r2SCAN gives monoclinic calcium pyroniobate (P2₁) an enthalpy of formation of -3.2 eV atom⁻¹. Experimentally, it has a formation enthalpy of -3346 kJ/mol, or -3.153 eV/atom (298.15 K).

r2SCAN gives hexagonal RuTc₃Sc₂ (P6₃/mmc) an ω_log (r2SCAN) of 15.7 meV, a London magnetic penetration depth of the defect-free crystal from r2SCAN of 63 nm, a ξ_clean of 15 nm, a r2SCAN superconducting gap anisotropy on the Fermi surface of 38 % and a λ⟨ω²⟩ (r2SCAN) of 375 meV².

r2SCANh gives tetragonal BeZn₂MgS₄ (I4̄2m) a computed bandgap energy of 4.2 eV.

HSE06 gives monoclinic Rb₂BrCl₅ (P2₁/m) a computed minimum vertical gap between the valence and conduction bands of 3.80 eV and a computed energy gap including spin-orbit interaction of 3.75 eV.

r2SCANh predicts that NaReO4 (Cmcm) (remark: without LO-TO splitting) has a top zone-centre optical mode of 1037 cm^-1.

r2SCAN+rVV10 predicts that hexagonal Ta₃Sc₂CoBa₆O₁₈ (P6̄m2) has a shear modulus μ of 86 GPa and a Young's modulus E of 216 GPa.

HSE06 gives tetragonal Ga₄CuAs₃Se₂ (I4̄m2) (wavelength: 248) a refractive index n at 248 nm from the HSE06 band structure of 3.25 and a Δn at 248 nm (HSE06 bands) of 0.073.

LDA predicts that hexagonal Zn₃AgMg₆ (P6₃mc) (compare: mixture) has a band gap calculated within the local density approximation of 0.00 eV.

HSE06 gives orthorhombic GaLiSb₂ (Pca2₁) (remark: without spin-orbit coupling) a computed bandgap energy of 0.1 eV.

r2SCAN+U gives tetragonal NiMgO₂ (P4/nmm) a maximum magnetic moment on an individual atom of 1.66 μB, a spontaneous magnetization of 0.00 T and an E(lowest non-FM order) − E(FM) of -77 meV per magnetic atom.

r2SCAN predicts that the (112̄0) face of beta-tricadmium tellurate has a valence band maximum below the vacuum level of 6.0 eV.

HSE06 gives trigonal PbGe₅O₁₂ (P3̄1m) a computed bandgap energy of 2.1 eV.

r2SCAN+rVV10 predicts that monoclinic Sn₃InAs (Cc) has an average volume per atom of 32 A^3/atom.

r2SCAN gives rhombohedral Li₄NaF₅ (R3̄m) a computed minimum vertical gap between the valence and conduction bands of 8.78 eV.

r2SCAN+rVV10 gives RbSr10SnSb9 (Cc) a cutoff MFP giving half of the total lattice thermal conductivity at 300 K by the BTE with the r2SCAN meta-GGA of 18.9 nm and a r2SCAN BTE 4ph share of heat-carrying phonon scattering at T = 300 K of 7.0 %.

r2SCAN predicts that orthorhombic TiPd₂O₆ (Pnnm) has a computed minimum vertical gap between the valence and conduction bands of 0.48 eV.

r2SCAN+U gives monoclinic Mo₂O₁₁P₂ (Cc) an enthalpy of formation of -2.1 eV atom⁻¹.

r2SCAN+U+rVV10 predicts that the (201̄) face of monoclinic WAlO₄ (C2/m) has a valence band maximum below the vacuum level of 6.1 eV.

r2SCAN predicts that orthorhombic Re₄W₃Al₄NaO₂₇ (Pmc2₁) (wavelength: 633, thickness: 10) has a volume-normalized absorption cross-section of a small spherical particle in water, averaged over λ = 700–1350 nm of 31.9 μm² per μm³ and an average interband ε_2 from 800 to 2500 nm of 5.2.

r2SCAN predicts that CsNaHg2F6 (Pmc21) has an average volume per atom of 17 A^3/atom.

PBEsol predicts that tetragonal ThCaH₄ (P4/mmm) has an enthalpy of formation of -0.6 eV atom⁻¹.

r2SCAN gives Sc4Ga4Ti8TaNb3Sb4O48 (Cm) an enthalpy of formation of -2.8 eV atom⁻¹.

r2SCAN+rVV10 gives the (101) surface of Zn4Ga2Te5 (I41/amd) a surface energy of 0.6 J m-2.

Ziman's formula (on r2SCAN's electron-phonon coupling, with PBEsol's spin-orbit correction) predicts that tetragonal Th₃BiTe₂ (P4/mmm) (spin-orbit: if heavy) has a temperature coefficient of the phonon-limited resistivity at 300 K (r2SCAN, with any spin-orbit correction) of 0.343 % per K.